Q: What does HSE06 give for rhombohedral PaRbSe$_{3}$ (R$\bar{3}$m)?
A: The calculated VBM–CBM gap is 1.4 eV.

Q: What does HSE06 give for trigonal K$_{2}$NaAg$_{3}$C$_{6}$N$_{6}$ (P$\bar{3}$1m)?
A: The calculated VBM–CBM gap is 3.7 eV.

Q: What does r2SCAN give for orthorhombic V$_{2}$O$_{4}$F (Pmmn)?
A: The calculated VBM–CBM gap is 0.0 eV.

Task: estimate the PBEsol result for triclinic Zr$_{3}$Y$_{4}$O$_{12}$ (P$\bar{1}$).
Answer: calculated VBM–CBM gap 4.2 eV

Q: What does r2SCAN give for monoclinic ZrBaSiO$_{5}$ (C2/c)?
A: The calculated VBM–CBM gap is 4.5 eV.

Q: What does HSE06 give for orthorhombic Rb$_{4}$C$_{5}$O$_{10}$ (Amm2)?
A: The calculated VBM–CBM gap is 4.7 eV.

Task: estimate the HSE06 result for tetragonal Cu$_{2}$MgCaAs$_{2}$ (P4/nmm).
Answer: calculated VBM–CBM gap 0.4 eV

Q: What does HSE06 give for tetragonal Ba$_{2}$OTe (I4/mcm)?
A: The calculated VBM–CBM gap is 1.0 eV.
In the lab, Ba2OTe (P4/nmm) shows an optical gap of 2.93 eV (for light polarised perpendicular to c, at an unstated temperature, by optical absorption, on a thin flake of a single crystal).